Calculations on 2H-MoTe2 (space group P63/mmc) (+0.75% biaxial strain in the (0001) plane) with rev-vdW-DF2 yield a calculated energy band gap of 0.66 eV. As measured, unstrained MoTe2 (2H, P63/mmc) has a band gap of 1.0 eV.
With DFT-PBE, we obtain for AuSbO2 (space group P3m1, No. 156) a calculated energy band gap of 1.44 eV.
With PW91, we obtain for Ag2HfWS6 (space group R3, No. 146) a calculated energy band gap of 0.27 eV.
With PBE0, we obtain for CuSbOSe (space group R3m, No. 160) (external pressure of 8 GPa) a calculated energy band gap of 1.57 eV.
Calculations on Mg2CdZn3O6 (space group Cm) with DFT (r2SCAN) yield a calculated energy band gap of 1.62 eV.
With PBE0@PBE, we obtain for MgZnO2 (space group Pmc21, No. 26) (ε_[100] = -1%, uniaxial) a calculated energy band gap of 4.63 eV. Experimentally, MgZnO2 (alloy, P63mc) has a band gap of 4.5 eV (film).
With HSE06@PBE, we obtain for CdZn3Te4 (space group Amm2) (+0.8% uniaxial strain along [001]) a calculated energy band gap of 1.60 eV.
With PBE0@PBE, we obtain for Sr2BiTaO6 (space group I4/m, No. 87) a calculated energy band gap of 4.41 eV.
With DFT-PBE, we obtain for SrW6O18 (space group P6/mmm, No. 191) a calculated energy band gap of 0.00 eV.
With PBE0@PBE, we obtain for Li4ZrCO6 (space group C2) (at 16 GPa) a calculated energy band gap of 7.08 eV.
Calculations on ZrWN2 (space group R-3m) (on the lattice of ZrTiN2) with PW91 yield a calculated energy band gap of 0.00 eV.
With DFT (LDA), we obtain for rock salt indium nitride (-0.75% biaxial strain parallel to (001)) a calculated energy band gap of 0.26 eV. In experiments on unstrained InN (wurtzite, P63mc), the band gap is 0.69 eV (298 K).